PBEsol run on stannite Cu2CdSnSe4 [No. 121] finished: volume = 24.1 Å³ per atom; vs lab value: volume = 24.26 Å³/atom (diffraction)
PBE run on Al3GaP4 [No. 215], (111) biaxial strain, ε = +0.8% finished: volume = 21.1 Å³ per atom
PBE+D3(BJ) run on TaNb3S8 [No. 10], (001) biaxial strain, ε = -2% finished: volume = 18.3 Å³ per atom
r2SCAN run on AgCu2Ga [No. 123], (001) biaxial strain, ε = +1% finished: volume = 13.8 Å³ per atom
LDA run on SnSi3C4 [No. 215], -1.6% uniaxial deformation along [111] finished: volume = 11.2 Å³ per atom
PBE run on anatase TiO2 [No. 141] finished: volume = 11.7 Å³ per atom; vs lab value: volume = 11.37 Å³/atom (298 K, diffraction)
PBE run on HoCo2BSi [Cmcm] finished: volume = 13.4 Å³ per atom
PBEsol run on rock-salt RbF finished: volume = 22.1 Å³ per atom; vs lab value: volume = 22.43 Å³/atom (diffraction)
PBEsol run on In2Al2S3Se [No. 6], (010) biaxial strain, ε = -1.5% finished: volume = 21.7 Å³ per atom
PBE+D3 run on MgGeN2 [No. 156], +1.6% uniaxial deformation along [0001] finished: volume = 12.2 Å³ per atom
PET-OMat-S (machine-learned potential) run on ZrTiAs2 [No. 187], ordered P-6m2 structure with 27% unlike-atom pairs finished: volume = 19.0 Å³ per atom
PBE run on GeSi5 [No. 156] finished: volume = 20.9 Å³ per atom
SevenNet-0 (machine-learned potential) run on Zr3Cu4Ga2 [No. 189] finished: volume = 16.2 Å³ per atom
PBE run on BaSrHfTiO6 [No. 129] finished: volume = 13.7 Å³ per atom
GFN1-xTB (tight binding) run on SiSn [No. 8], -3% uniaxial deformation along [010] finished: volume = 26.5 Å³ per atom
r2SCAN run on cubic WO3, (001) biaxial strain, ε = +1% finished: volume = 14.1 Å³ per atom; vs lab value: unstrained WO3 (P21/c): volume = 13.22 Å³/atom (diffraction)
PBEsol run on HfZrSi2O8 [I-4m2], +1% biaxial strain in the (110) plane finished: volume = 10.9 Å³ per atom
PET-OMat-S (machine-learned potential) run on Sc2Ag2Sn [No. 127] finished: volume = 21.0 Å³ per atom
LDA run on Ba2SnTiO6 [Pmm2] finished: volume = 13.0 Å³ per atom
PET-OMat-S (machine-learned potential) run on Sr3Zr3In2N2 [No. 115], (001) biaxial strain, ε = -2.4% finished: volume = 22.3 Å³ per atom
PET-OMat-S (machine-learned potential) run on Ru4PdNi3Si4 [No. 6], -0.5% uniaxial deformation along [010] finished: volume = 12.6 Å³ per atom
PET-MAD-S 1.6 (machine-learned potential) run on Mg3Al2O6 [No. 160], (0001) biaxial strain, ε = -0.8% finished: volume = 10.3 Å³ per atom
PET-MAD-S 1.6 (machine-learned potential) run on BaSrIn6 [No. 225] finished: volume = 29.6 Å³ per atom
Tersoff (force field) run on SiGe [Pnma], +1% uniaxial strain along [010] finished: volume = 21.4 Å³ per atom
PET-MAD-S 1.6 (machine-learned potential) run on W8SiCN6 [Fmm2], -2% uniaxial strain along [100] finished: volume = 10.8 Å³ per atom
PBEsol run on Al2PAs [R3m] finished: volume = 21.7 Å³ per atom
PBE run on Sr2HfZrO6 [No. 38] finished: volume = 14.4 Å³ per atom
PBE+D3(BJ) run on WPtS4 [No. 160] finished: volume = 18.0 Å³ per atom
PBE+D3(BJ) run on GaBNAs [No. 187] finished: volume = 15.8 Å³ per atom
PBEsol run on NiCoPtAl3 [P4mm] finished: volume = 12.4 Å³ per atom
PET-OMat-S (machine-learned potential) run on AgIn [No. 164], (0001) biaxial strain, ε = +2% finished: volume = 22.3 Å³ per atom
r2SCAN run on Y2ZrSiO7 [Cm] finished: volume = 14.6 Å³ per atom